[r2SCAN+D3(BJ)] ordered Cd0.25Mg0.75Te [Pm]: maximum zone-centre phonon frequency ω_max of the modelled cell = 273.0 cm-1
[HSE06@PBE] ordered RbO3I0.5Br0.5 [R3m], neutral O interstitial (O_i), 30-atom cell: calculated largest Eg near the Fermi energy = 3.126 eV, calculated energy separation between the highest filled and lowest empty states = 3.126 eV
[r²SCAN] stannite CuZn2InSe4, neutral Zn vacancy (VZn), 32-atom cell, from the pure elements: formation energy E_f = 2.6 eV
[PBEsol] Ag1 Co2 [I4/mmm]: net magnetization = 1.1 μ_B/atom
[LDA] Cu1 O3 Os1 [R-3c], Ag dopant on a Cu site (AgCu), 1 in 8 (remark: doubtful: it includes the strain energy of another functional's geometry): energy of substitution = 1.2 eV
[r²SCAN] C5 Ge1 Pb2 Si4 [Cm] (remark: doubtful: the cells may differ in a second way, such as a distortion that only some of them made, so their differences needn't come from the stated change): electronic density of states near the Fermi level (within about 0.4 eV) = 0.183 states/eV per atom
[rev-vdW-DF2] (010) C3 Nb1 Ta1 Ti1 surface [Imm2], 4.4 Å film: electronic density of states near the Fermi level (within about 0.2 eV) = 0.456 states/eV per atom
[PBEsol] As1 Li1 Mn1 [P4/nmm] (remark: not the ground state): electronic density of states near the Fermi level (within about 0.2 eV) = 0.594 states/eV per atom, spin polarisation near the Fermi level = -26.36 %, maximum local spin moment = 1.631 μ_B [experimental value: As1 Li1 Mn1 (tetragonal, antiferromagnetic, P4/nmm): ordered moment 3.72 μB (for Mn, 1.6 K, neutron powder diffraction)]
[AM05] HfZrAl6 [Cmcm]: E_f = -0.5 eV/atom
[PET-OMat-S (machine-learned potential)] Co1 Cu1 Sn2 [P-3m1]: wavenumber of the lowest-lying optical phonon at the Brillouin zone centre (negative if imaginary) = 127.7 cm-1
[PBEsol] As3 Co4 S4 Sb1 [R3]: average electron effective mass = 3.44 m_e
[RPBE] (010) Al1 Cu1 Pt1 surface [Ima2], 13.1 Å film: work function φ = 4.4 eV